NiCuAl2 in P4/mmm (-1% biaxial strain in the (001) plane) was studied in MACE-MPA-0 (machine-learned potential) (remark: without LO-TO splitting), where its maximum zone-center phonon frequency (no LO-TO splitting) equals 320 cm^-1. Within PBE, monoclinic Sb2FeNiS2 in Pm, no. 6 (remark: doubtful) is found to have an E_f of -0.08 eV/atom. Within PBE, orthorhombic Zr2VRu3Si3 in Amm2, no. 38 (-1.2% biaxial strain in the (001) plane) is found to have a DOS near EF (about ±0.2 eV) of 0.639 states/eV per atom, a spin polarisation in the vicinity of the Fermi level of 12.13 %, a highest spin moment of any atom of 0.793 μB, an E(ε) − E(0) of 4.831 meV per atom and a mean in-plane stress σ∥ (positive = tensile) of -4.303 GPa. CoCu3Al5 in P2/m (at 2 GPa) was studied in PBEsol (remark: doubtful), where its highest spin moment of any atom equals 0.472 μB. Within SevenNet-l3i5 (machine-learned potential), trigonal In2AsSb in P3m1, no. 156 (+3% biaxial strain in the (0001) plane) is found to have an E(ε) − E(0) of 12.72 meV per atom and a mean in-plane stress σ∥ (positive = tensile) of 1.996 GPa. rock-salt AgCl in Fm-3m (+3% uniaxial strain along [001], other dimensions held) was studied in PBE0@PBE, where its calculated electronic band gap equals 3.04 eV. When unstrained AgCl (rock-salt, Fm-3m) is measured, the band gap is 3.2 eV (300 K, indirect). Within r2SCAN+rVV10, hexagonal Ru2PtNi in P-6m2, no. 187 is found to have a DOS near EF (about ±0.2 eV) of 1.173 states/eV per atom. Ru4Pt2NiAl7 in P4mm (-2.4% uniaxial strain along [110]) was studied in LDA, where its DOS near EF (about ±0.4 eV) equals 0.452 states/eV per atom. A 2D slab of Hf2TiSe6 was studied in r²SCAN, where its E_vac − E_CBM equals 5.23 eV. monoclinic InAlGaN3 in Cm, no. 8 was studied in PET-MAD-S 1.6 (machine-learned potential), where its E_f equals -0.75 eV/atom. rhombohedral Ag2VNbO6 in R3, no. 146 was studied in PET-OMat-S (machine-learned potential), where its modulus of rigidity (Hill average) equals 15.80 GPa, its modulus of elasticity (Hill average) equals 45.06 GPa, its elastic modulus C11 equals 163.5 GPa, its elastic modulus C12 equals 93.28 GPa, its elastic modulus C13 equals 62.73 GPa and its elastic modulus C33 equals 153.2 GPa. tetragonal TaW2Ge3Si3 in I4mm, no. 107 was studied in PBEsol, where its E_f equals -0.27 eV/atom. Within PBEsol, stishovite (SiO2) in P42/mnm is found to have a calculated electronic band gap of 5.17 eV. As measured, it has an optical gap of 8.75 eV (single crystal, 290 K, optical absorption threshold). Within PBEsol, hexagonal Nb2MoN3 in P-6m2, no. 187 (+3% uniaxial strain along [1-100], other dimensions held) is found to have a DOS near EF (about ±0.4 eV) of 0.383 states/eV per atom, an E(ε) − E(0) of 16.18 meV per atom and a uniaxial normal stress (compression negative) of 16.44 GPa. RbNa5S6 in Amm2 was studied in PET-MAD-S 1.6 (machine-learned potential) (remark: without LO-TO splitting), where its maximum zone-center phonon frequency (no LO-TO splitting) equals 495 cm^-1. Within HSE06@PBE, orthorhombic Cs2TaNbO6 in Pmm2, no. 25 (-1.2% biaxial strain in the (001) plane) is found to have a calculated electronic band gap of 3.87 eV. Within r²SCAN, TiZrCN in R3m is found to have an E_f of -1.51 eV/atom. Within MACE-MPA-0 (machine-learned potential), tetragonal MnFeCo3Ni3 in P4mm, no. 99 is found to have an average volume per atom of 11.4 Å^3/atom. Within r²SCAN, orthorhombic YSc5N6 in Pmmm, no. 47 (-1% biaxial strain in the (001) plane) is found to have an average volume per atom of 11.8 Å^3/atom. InAl2GaO6 in R3 (+1% biaxial strain in the (0001) plane) was studied in PBE+D3, where its average volume per atom equals 10.1 Å^3/atom. Within revPBE, tetragonal GaInAl2N4 in P4/mmm, no. 123 (remark: doubtful) is found to have a directional harmonic mean hole mass ⟨1/mh*⟩⁻¹ of 0.461 m_0. Within GFN1-xTB (tight binding), monoclinic GaB3N2P2 in Cm, no. 8 (+1% biaxial strain in the (001) plane) is found to have a calculated electronic band gap of 0.00 eV. tetragonal Ca2TiCrO6 in P4/mmm, no. 123 (at 12 GPa) was studied in PBEsol, where its DOS near EF (about ±0.2 eV) equals 0.281 states/eV per atom, its spin polarisation in the vicinity of the Fermi level equals 95.94 % and its highest spin moment of any atom equals 1.490 μB. Within WC, rhombohedral TiCu in R-3m, no. 166 is found to have a DOS near EF (about ±0.2 eV) of 1.117 states/eV per atom and an average band velocity magnitude at EF of 3.483 10⁵ m/s.